InAl₃P₂As₂ (space group Pm) (under biaxial strain of +2.4% in the (001) plane, other dimensions fixed) was studied in LDA, where its electron effective mass m* equals 0.09 m0.

ScPSe2Te2 (space group P-6m2) was studied in rev-vdW-DF2, where its DOS within ~0.2 eV of E_F equals 0.719 states/eV per atom.

Eu₃Pt₄In₄ (space group I4̄3m) was studied in MACE-MPA-0 (machine-learned potential), where its atomic volume equals 25.6 Å³ per atom.

Within GGA-PBEsol, cubic BaTiO₃ (under biaxial strain of -4.5% in the (110) plane, other dimensions fixed) is found to have a directionally averaged hole effective mass (harmonic mean) of 0.550 m0, an elastic strain energy of 80.97 meV per atom and a direction-averaged in-plane stress σ_ip (positive for tension) of -25.41 GPa.

As measured, unstrained GaP (F-43m) has a volume of 20.24 Å³/atom (diffraction). Within CHGNet 0.3.0 (machine-learned potential), wurtzite GaP (space group P63mc) (-2% biaxial strain in the (10-10) plane) is found to have an atomic volume of 20.5 Å³ per atom.

When Ag2Te (P21/c) is measured, the volume is 22.61 Å³/atom (diffraction). Within SevenNet-l3i5 (machine-learned potential), beta-Ag₂Te is found to have an atomic volume of 23.5 Å³ per atom.

CdHgSeTe (space group R3m) was studied in HSEsol, where its calculated smallest direct gap equals 0.159 eV.

Within GLLB-SC, Hf₃TiO₈ (space group I4̄2m) (+2.4% [110] uniaxial strain) is found to have a directionally averaged hole effective mass (harmonic mean) of 1.969 m0.